Formula & Symmetry & System & Method & Remark & Result & experiment \\
\hline
InGaSeTe & P3m1 & - & LDA & - & average volume per atom 28.2 Å³/atom & - \\
SnGe (tin germanide) & P3m1 & - & r²SCAN & - & average volume per atom 29.1 Å³/atom & - \\
CdZn2S3 (cadmium zinc sulfide) & P3m1 & neutral cadmium vacancy defect, supercell size: 24 atoms, reference: pure elements & r²SCAN & - & energy of formation 3.95 eV & - \\
WC-type NbN & P-6m2 & oxygen incorporated on the nitrogen sublattice, 1-in-18 doping, with +1.5% equibiaxial strain parallel to (0001) & PBE & - & lattice parameter a 2.999 Å; cell length c 2.874 Å; avg. dopant–NN distance (6 neighbors) 2.274 Å; change in average atomic volume 0.162 % & - \\
SnHgSeTe & Pm & aluminum incorporated on the mercury sublattice (next to 1 Se and 5 Te), doped at 1 in 8, biaxially strained by -1.6% in the (100) plane (tetragonal {100}) & PET-OMat-S (machine-learned potential) & doubtful: it includes the strain energy of another functional's geometry & substitutional energy -0.85 eV & - \\
Ti2CSn MAX phase & P63/mmc & Sb substituting for Sn, under +1.6% of biaxial strain in the (0001) plane (on the ordered crystal's own axes), 1 in 8 & MACE-MPA-0 (machine-learned potential) & - & substitutional energy -0.07 eV & - \\
Ti2AlN MAX phase & - & neutral interstitial oxygen, 32-atom supercell & vdW-DF-C09 & - & electronic density of states near the Fermi level (within about 0.4 eV) 0.428 states/eV per atom & - \\
In2Al2P3As & P1 & neutral arsenic vacancy defect, +0.5% biaxial strain in the (001) plane of the ordered structure, 32-atom supercell, referenced to the pure elements & MACE-MPA-0 (machine-learned potential) & - & energy of formation 2.57 eV & - \\
MoSSe & P63mc & isolated sheet, N = 2 layers & PBE+D3(BJ) & - & computed band gap 0.88 eV & MoSSe (P3m1): band gap = 1.96 eV (film, 1 layer, 13 K, scanning tunnelling spectroscopy) \\
zinc-blende CdS(110) slab & - & d_slab = 6.2 Å & PBE & - & CBM depth below vacuum 4.07 eV & CdS (P63mc): electron affinity = 4.5 eV (n-type) \\
antifluorite Mg2Sn(111) slab & - & d_slab = 7.9 Å & PBE & - & surface formation energy 0.44 J m⁻² & - \\
Na2HgO2 (sodium mercury oxide) & I4/mmm & - & PBE & - & formation energy from the elements -1.08 eV/atom & - \\
Al3InP2Sb2 & Cm & - & PET-MAD-S 1.6 (machine-learned potential) & - & v_L (polycrystal) 5.069 km s⁻¹; transverse wave speed c_T in a polycrystalline solid 2.827 km s⁻¹; Debye characteristic temperature from elastic data 316.5 K & - \\
Ge2SbBiSe5 & P3m1 & isolated sheet, number of layers: 1 & rev-vdW-DF2 & doubtful & IP 5.55 eV & - \\
zinc-blende HfC & F-43m & neutral Cu interstitial, 32-atom cell, C-rich & AM05 & doubtful: it includes the strain energy of another functional's geometry & energy of formation -0.94 eV & - \\
WMo3S8 (tungsten molybdenum sulfide) & Pmm2 & antimony incorporated on the sulfur sublattice (site 1 of 4), 1 in every 16 substituted & HSE03 & - & computed largest energy gap near the Fermi level 0.738 eV; computed E_gap (HOMO-LUMO) 0.000 eV & - \\
InGaN2 & P3m1 & neutral Ga vacancy (site 2 of 2), 32-atom cell & HSE06 & - & computed E_gap (HOMO-LUMO) 0.921 eV; total spin moment per cell 2.998 μB; highest spin moment of any atom 0.591 μB & - \\
Hf3ZrCN3 & Pmm2 & neutral nitrogen vacancy defect (site 2 of 3), supercell size: 32 atoms, reference: pure elements & r²SCAN & doubtful: it includes the strain energy of another functional's geometry & energy of formation 4.03 eV & - \\
NbNO & I41md & (110) surface, 5.6 Å film & HSE06@PBE & - & CBM depth below vacuum 3.80 eV & - \\
TiN & I4/mmm & neutral Ti vacancy, under +3.6% of biaxial strain in the (001) plane, 32-atom cell, Ti-rich & rSCAN & doubtful: it includes the strain energy of another functional's geometry & energy of formation 3.68 eV & - \\
In4Te2SeS & P3m1 & neutral Te vacancy (site 1 of 2), 32-atom cell, from the pure elements & LDA & doubtful: it includes the strain energy of another functional's geometry & energy of formation 2.03 eV & - \\
intermetallic Lu2Pd2In(100) slab & P4/mbm & d_slab = 7.6 Å & r²SCAN & - & surface formation energy 1.43 J m⁻² & - \\
CaZn5O6 (calcium zinc oxide) & P3m1 & neutral zinc vacancy defect (site 3 of 5), supercell size: 36 atoms, reference: pure elements & r2SCAN+D3(BJ)-ATM & doubtful: it includes the strain energy of another functional's geometry & energy of formation 6.33 eV & - \\
lautite (CuAsS) & - & (100) surface plane, d_slab = 11.2 Å & MACE-MPA-0 (machine-learned potential) & - & surface formation energy 0.35 J m⁻² & - \\
wurtzite SnC(11-20) slab & - & H-terminated 7.1 Å slab & LDA & - & CBM depth below vacuum 2.28 eV & - \\
CdZnSe2 (cadmium zinc selenide) & R3m & (11-20) surface plane, d_slab = 8.4 Å & rSCAN & doubtful: it includes the strain energy of another functional's geometry & surface formation energy 0.33 J m⁻² & - \\
GeBi2Te4 & - & titanium incorporated on the bismuth sublattice (site 2 of 2) in a sheet, 1 in every 8 substituted & PBEsol & - & highest spin moment of any atom 0.610 μB & - \\
Sn4C3Ge & R3m & (11-20) surface, 9.4 Å film & r²SCAN & doubtful & workfunction 4.50 eV & - \\
zinc-blende CuO & - & - & r2SCAN+rVV10 & - & electronic density of states near the Fermi level (within about 0.4 eV) 1.031 states/eV per atom & - \\
BiSbSeTe2 & - & Si substituting for Sb in a sheet, 1 in 4 & PBE & doubtful & workfunction 4.67 eV & - \\
HfSc5FeSb2 (hafnium scandium iron antimonide) & Amm2 & - & MACE-MPA-0 (machine-learned potential) & - & average volume per atom 21.7 Å³/atom & - \\
intermetallic WCo & P-6m2 & - & r²SCAN & - & net spin moment 0.45 μ_B/atom & - \\